First-principles data

Q: What does LDA give for α-Sn?
A: The unit-cell parameter a is 6.477 Å, the ρ_calc is 5.804 g cm⁻³, the average nearest-neighbour interatomic distance is 2.804 Å, the shortest bond length from Sn to its first coordination sphere is 2.804 Å and the d_max from Sn to its first coordination shell is 2.804 Å.
In experiments on it, a = 6.46 Å (gray tin, diamond, 298 K) and the density is 5.8 g/cm³ (grey, cubic, 298 K).

Task: estimate the EAM (force field) result for tetragonal Fe2Co2PtNi [P4mm] (+1.2% isotropic strain within the (001) plane).
Answer: mean atomic volume 11.6 Å³ per atom

Q: What does PBE+D3(BJ) give for TiS2 [P-3m1]?
A: The mean atomic volume is 17.9 Å³ per atom.
Experiment gives it a volume of 19.14 Å³/atom (diffraction).

Task: estimate the GFN1-xTB (tight binding) result for cubic InAlP2 [F-43m].
Answer: relative energy vs. R3m ordering 0.852 meV atom⁻¹

Q: What does PBE give for tetragonal Al4P3As [P-4m2] (+2.25% isotropic strain within the (001) plane)?
A: The unit-cell parameter a is 4.023 Å, the unit-cell parameter c is 10.86 Å, the ρ_calc is 2.606 g cm⁻³, the average nearest-neighbour interatomic distance is 2.419 Å, the shortest bond length from As to its first coordination sphere is 2.472 Å and the d_max from As to its first coordination shell is 2.472 Å.

Q: What does r²SCAN give for monoclinic Co2GeSi [P21/c] (remark: doubtful)?
A: The DOS near EF (about ±0.4 eV) is 0.550 states/eV per atom.

Task: estimate the rigid-ion Morse (force field) result for tetragonal Sr2ZrTiO6 [P4/mmm] (pressurized to 5 GPa).
Answer: lowest zone-centre optic mode frequency (negative when imaginary) -101.5 1/cm

Task: estimate the PBEsol result for TaNbSi2C4 [P3m1] (P3m1 order with 30% unlike pairs).
Answer: ρ_calc 6.463 g cm⁻³, average nearest-neighbour interatomic distance 1.958 Å, unit-cell parameter a 3.202 Å and unit-cell parameter c 21.88 Å

Q: What does rev-vdW-DF2 give for trigonal Ta3Nb3C4 [P3m1] (in the unit cell of Hf3Nb3C4) (remark: doubtful: the average over energy may be far from the value at the Fermi level itself, and can even change the other way)?
A: The DOS near EF (about ±0.2 eV) is 0.677 states/eV per atom.

Q: What does SCAN give for orthorhombic FeCoB2 [Pmc21] (ε_biax = -3.6% in the (001) plane, all other strains zero)?
A: The net magnetization is 0.29 μ_B/atom.

Task: estimate the MACE-MPA-0 (machine-learned potential) result for rhombohedral Li2Co3VO8 [R-3m].
Answer: mean atomic volume 9.7 Å³ per atom

Q: What does HSE03 give for trigonal CsVMo2O8 [P-3m1] (pressurized to 2 GPa)?
A: The maximum spin magnetic moment on a single atom is 1.685 Bohr magnetons.

Q: What does PBE+U give for rhombohedral Cs2Ni3PbF12 [R-3m]?
A: The mean atomic volume is 17.2 Å³ per atom.

Q: What does PBE give for tetragonal TiNbN2 [P4/mmm]?
A: The mean atomic volume is 10.2 Å³ per atom.

Q: What does BLYP give for Li3Ag [Fm-3m] (+2.4% biaxial strain in the (001) plane, other dimensions held)?
A: The lowest zone-centre optic mode frequency (negative when imaginary) is 172.1 1/cm.

Q: What does PBE+D3(BJ) give for monoclinic TiPtS4 [P2/m]?
A: The ρ_calc is 5.636 g cm⁻³, the average nearest-neighbour interatomic distance is 2.408 Å, the unit-cell parameter a is 5.444 Å, the lattice constant b is 3.481 Å, the unit-cell parameter c is 5.773 Å and the lattice angle β of the conventional cell is 91.79 degrees.

Q: What does GFN1-xTB (tight binding) give for alpha-Si3N4 [P31c] (ε_biax = -1.5% in the (10-10) plane, all other strains zero)?
A: The calculated minimum vertical band gap is 4.857 eV.
Measurements on unstrained Si3N4 (P31c) find an optical gap of 5.6 eV (powder, diffuse reflectance edge).

Q: What does PBEsol give for MgV2O4 [I41/amd]?
A: The net magnetization is 0.00 μ_B/atom.

Task: estimate the PET-OMAD-S (machine-learned potential) result for TaNbCN [P4/mmm] (+1.5% uniaxial strain along [001]).
Answer: mean atomic volume 10.8 Å³ per atom

Task: estimate the PBEsol result for orthorhombic BiPS4 [Cmcm].
Answer: lowest zone-centre optic mode frequency (negative when imaginary) -33.06 1/cm

Task: estimate the PBE result for orthorhombic BaAg2ZrTe4 [Cmm2] (uniaxially strained by +0.5% along [010]).
Answer: d_max from Ba to its first coordination shell 3.802 Å and mean transverse strain ε_trans -0.070 %

Q: What does LAK give for trigonal Ge3Si [P3m1]?
A: The mean atomic volume is 23.1 Å³ per atom.

Task: estimate the r²SCAN result for a free-standing 2D crystal of TiGePTe2 (biaxial in-plane strain ε = +1%).
Answer: calculated energy gap 0.00 eV

Task: estimate the PBE result for L12 Pt3Zn (uniaxially strained by +3% along [001]).
Answer: mean atomic volume 15.3 Å³ per atom
Experiment gives unstrained Pt3Zn (Pm-3m) a volume of 14.75 Å³/atom (diffraction).